{"compound": "Na2ZnSn2S6", "space_group": "Fdd2", "method": "OFR2", "theoretical band-gap energy [eV]": 1.9, "experiment": "band gap 2.71 eV (orthorhombic)"}
{"compound": "TaCl4", "space_group": "C2/m", "method": "HSE06, corrected for spin-orbit coupling", "theoretical band-gap energy [eV]": 2.3}
{"compound": "CrOCl", "space_group": "Pmmn", "method": "r²SCAN", "theoretical band-gap energy [eV]": 1.6, "experiment": "band gap 2.8 eV (bulk)"}
{"compound": "chalcopyrite CdSiAs2", "space_group": "I-42d", "system": "on the r2SCAN structure", "method": "G0W0@r2SCAN", "theoretical band-gap energy [eV]": 1.5, "experiment": "band gap 1.55 eV (chalcopyrite)"}
{"compound": "Cs2CuNbSe4", "space_group": "Fddd", "system": "r2SCAN+rVV10 optimized structure", "method": "an optimally tuned hybrid with spin-orbit coupling", "theoretical band-gap energy [eV]": 3.2}
{"compound": "K2Sn2S5", "space_group": "C2/c", "system": "r2SCAN+rVV10 optimized structure", "method": "evGW0", "theoretical band-gap energy [eV]": 3.0, "experiment": "band gap 2.36 eV (monoclinic)"}
{"compound": "AgAsSe2", "space_group": "R-3m", "system": "on the r2SCAN structure", "method": "PBE0", "theoretical band-gap energy [eV]": 0.9, "experiment": "AgAsSe2 (rocksalt (B1), Fm-3m): band gap 0.9 eV"}
{"compound": "InF3", "space_group": "R-3c", "system": "structure from r2SCAN relaxation", "method": "GLLB-SC", "theoretical band-gap energy [eV]": 7.9, "experiment": "band gap 8.2 eV"}
{"compound": "antifluorite Li2O", "method": "HSE", "theoretical band-gap energy [eV]": 6.7, "experiment": "band gap 8.0 eV (single crystal)"}
{"compound": "rock-salt YN", "space_group": "Fm-3m", "system": "structure from r2SCAN relaxation", "method": "HISS", "theoretical band-gap energy [eV]": 1.6, "experiment": "band gap 1.5 eV"}
{"compound": "CaZn2N2", "space_group": "P-3m1", "system": "on the r2SCAN structure", "method": "mBJ", "theoretical band-gap energy [eV]": 1.9, "experiment": "band gap 1.9 eV (crystalline CaZn2N2, powder, 300 K, optical absorption)"}
{"compound": "ordered Ba0.5Sr0.5TiO3", "space_group": "Fm-3m", "method": "MS2", "theoretical band-gap energy [eV]": 2.1, "experiment": "Ba0.5Sr0.5TiO3 (alloy, Pm-3m): band gap 3.46 eV (film, optical absorption edge)"}
{"compound": "SrHI3O9", "space_group": "P21/c", "system": "on the r2SCAN structure", "method": "G0W0@PBE", "theoretical band-gap energy [eV]": 5.1}
{"compound": "TlHgCl3", "space_group": "Pnma", "system": "r2SCAN+rVV10 optimized structure", "method": "PBEsol with ACBN0's U's", "theoretical band-gap energy [eV]": 2.9, "experiment": "band gap 2.74 eV (single crystal, 292 K, optical absorption edge)"}
{"compound": "dolomite (CaMg(CO3)2)", "method": "GGA-PBE", "theoretical band-gap energy [eV]": 5.1}
{"compound": "NaCl-type SrSe", "method": "r2SCAN+D4", "theoretical band-gap energy [eV]": 2.6, "experiment": "band gap 3.81 eV (NaCl type, single crystal, 2 K, indirect, X conduction band to Γ valence band)"}